{"compound": "TaPd2", "space_group": "Immm", "system": "(100)-plane biaxial strain: -2.25%, cell clamped out of plane", "method": "DFT (PBEsol)", "remark": "without LO-TO splitting", "ω_max(Γ) [1/cm]": 234}
{"compound": "RbIrS2", "space_group": "R-3m", "method": "optB88-vdW", "remark": "without LO-TO splitting", "ω_max(Γ) [1/cm]": 337}
{"compound": "epsilon-Ti2N", "space_group": "P42/mnm", "system": "-2% biaxial strain in the (110) plane", "method": "hybrid DFT (HSE06)", "remark": "without LO-TO splitting", "ω_max(Γ) [1/cm]": 715}
{"compound": "In2Ga2AsSb3", "space_group": "P3m1", "method": "DFT (PBEsol)", "remark": "without LO-TO splitting", "ω_max(Γ) [1/cm]": 212}
{"compound": "PNSe", "space_group": "I212121", "method": "DFT (PBEsol)", "remark": "without LO-TO splitting", "ω_max(Γ) [1/cm]": 1074}
{"compound": "FrCsAgInCl6", "space_group": "F-43m", "method": "DFT (r2SCAN)", "remark": "without LO-TO splitting", "ω_max(Γ) [1/cm]": 279}
{"compound": "Li9NSe3", "space_group": "Pm-3m", "method": "DFT (PBEsol)", "remark": "without LO-TO splitting", "ω_max(Γ) [1/cm]": 546}
{"compound": "calcite (calcium carbonate)", "system": "pressurized to 8 GPa", "observed": "CaCO3 (calcite, R-3c): highest zone-centre phonon = 1440 cm⁻¹ (powder, film, micro-Raman)", "method": "DFT (PBEsol)", "remark": "without LO-TO splitting", "ω_max(Γ) [1/cm]": 1477}